{"compound": "Sr2AgAuBi2", "space_group": "Cm", "method": "r²SCAN+D4", "remark": "doubtful: it includes the strain energy of another functional's geometry", "energy relative to the composition-weighted average of SrAuBi and SrAgBi in their P63mc forms [meV per atom]": 2.970}
{"compound": "CdI6Sn2", "space_group": "C2/m", "method": "rVV10", "lowest q = 0 optical phonon frequency ν_opt (minus sign if imaginary) [cm^-1]": 18.76}
{"compound": "Mo2InGaO8", "space_group": "Imm2", "method": "r2SCAN", "lowest q = 0 optical phonon frequency ν_opt (minus sign if imaginary) [cm^-1]": 84.88}
{"compound": "AlC2Hf", "space_group": "P4/mmm", "method": "r2SCAN", "unit cell dimension a [Å]": 3.200, "unit-cell parameter c [Å]": 4.460, "mass density [g/cm³]": 8.342, "average nearest-neighbour interatomic distance [Å]": 2.230}
{"compound": "NiSbSn", "space_group": "F-43m", "method": "PBEsol", "lowest q = 0 optical phonon frequency ν_opt (minus sign if imaginary) [cm^-1]": 126.2}
{"compound": "MgZn2S3", "space_group": "I-4m2", "system": "at 3 GPa", "method": "B1WC", "computed lowest direct band-gap energy E_dir [eV]": 3.658}
{"compound": "InNiRhZr", "space_group": "F-43m", "method": "PBEsol", "remark": "without LO-TO splitting", "maximum zone-center phonon frequency (no LO-TO splitting) [cm^-1]": 190}
{"compound": "Ga2NiRh3", "space_group": "Cmmm", "method": "optPBE-vdW", "mean atomic volume [Å³ per atom]": 14}
{"compound": "Fe2La2O3S2", "space_group": "I4/mmm", "method": "optB88-vdW", "mean atomic volume [Å³ per atom]": 16}
{"compound": "As2B3GaSb2", "space_group": "Cm", "system": "[010] axis strained uniaxially by -2%", "method": "PET-OMAD-S (machine-learned potential)", "mean atomic volume [Å³ per atom]": 17}
{"compound": "Cu2InAlO4", "space_group": "P2/m", "method": "BLYP", "computed lowest direct band-gap energy E_dir [eV]": 1.290}
{"compound": "YSc3S8", "space_group": "P1", "method": "r2SCAN", "average ε∞": 7.548, "n_avg (long-wavelength limit, mean over directions)": 2.747}
{"compound": "GeMn", "space_group": "P213", "method": "r2SCAN", "mean atomic volume [Å³ per atom]": 14}
{"compound": "Ag2SrZn3", "space_group": "P6/mmm", "method": "PBEsol", "formation enthalpy [eV atom⁻¹]": -0.2}
{"compound": "BrCaI3Sr", "space_group": "C2/m", "method": "MACE-MPA-0+D3(BJ) (machine-learned potential)", "bulk modulus [GPa]": 14}
{"compound": "HgMg3Te4", "space_group": "Amm2", "system": "uniaxially strained by +2% along [001], zero transverse strain", "method": "r2SCAN", "average nearest-neighbour interatomic distance [Å]": 2.822, "smallest first-neighbour distance of mercury [Å]": 2.863, "d_max from Hg to its first coordination shell [Å]": 2.870}
{"compound": "F2H3", "space_group": "P1", "method": "rVV10", "computed lowest direct band-gap energy E_dir [eV]": 8.126}
{"compound": "Mg2Se3TeZn2", "space_group": "Cm", "method": "MACE-MPA-0 (machine-learned potential)", "formation enthalpy [eV atom⁻¹]": -0.9}
{"compound": "HgNa2S3SeSi", "space_group": "Cm", "system": "same cell size and shape as Ag2HgSiS3Se", "method": "r²SCAN+D3(BJ)-ATM", "computed lowest direct band-gap energy E_dir [eV]": 1.920}
{"compound": "Nb5W", "space_group": "C2/m", "method": "PET-OMat-S (machine-learned potential)", "bulk modulus [GPa]": 185}
{"compound": "CoIr10Ni", "space_group": "I4/mmm", "method": "HISS", "remark": "doubtful: the cell isn't fully relaxed", "mean atomic volume [Å³ per atom]": 14}
{"compound": "Br2Cl4Cs2Se", "space_group": "I4/mmm", "system": "+3% biaxial strain in (001), no Poisson relaxation", "method": "r2SCAN", "strain energy per atom [meV per atom]": 4.624, "mean in-plane stress (negative in compression) [GPa]": 0.691}
{"compound": "AuPt3Zn4", "space_group": "P4/mmm", "method": "r2SCAN", "density of states within about 0.2 eV of the Fermi energy [states/eV per atom]": 0.231}
{"compound": "Sc3VO4Br4", "space_group": "Fmm2", "system": "at 6 GPa", "method": "vdW-DF", "magnetization M [Bohr magnetons per atom]": 0.2}
{"compound": "MnTe", "space_group": "F-43m", "system": "same cell size and shape as MgTe", "method": "TPSS", "magnetization M [Bohr magnetons per atom]": 2.5}
{"compound": "Ag2Cu3Pt", "space_group": "P-6m2", "method": "PBEsol", "remark": "without LO-TO splitting", "maximum zone-center phonon frequency (no LO-TO splitting) [cm^-1]": 225}
{"compound": "Cl6In2Pb", "space_group": "R3", "method": "vdW-DF-C09", "remark": "without LO-TO splitting", "maximum zone-center phonon frequency (no LO-TO splitting) [cm^-1]": 286}
{"compound": "Ag3Mg2Y", "space_group": "P4/mmm", "method": "PET-MAD-S 1.6 (machine-learned potential)", "mean atomic volume [Å³ per atom]": 20}
{"compound": "t-O2Zr", "system": "[001] axis strained uniaxially by -1%", "method": "PBEsol", "remark": "without LO-TO splitting", "maximum zone-center phonon frequency (no LO-TO splitting) [cm^-1]": 651, "measured": "unstrained O2Zr (tetragonal, P42/nmc): highest zone-centre phonon = 648 cm⁻¹ (powder, Raman spectroscopy)"}
{"compound": "NbO4Sr2", "space_group": "I4/mmm", "system": "[110] axis strained uniaxially by -1%", "method": "r2SCAN", "mean atomic volume [Å³ per atom]": 15}
{"compound": "Ge5SSeTe3", "space_group": "Cm", "system": "+2% isotropic strain within the (001) plane", "method": "r²SCAN-L", "mean atomic volume [Å³ per atom]": 27}
{"compound": "CsNaSn2Cl6", "space_group": "R3", "method": "PET-MAD-S 1.6 (machine-learned potential)", "elastic tensor component C44 [GPa]": 4.89, "Poisson's ratio (Hill)": 0.367, "aggregate compressional wave velocity VP [km/s]": 1.984, "polycrystalline transverse sound velocity [km/s]": 0.909, "elastic Debye temperature θD [K]": 94.84}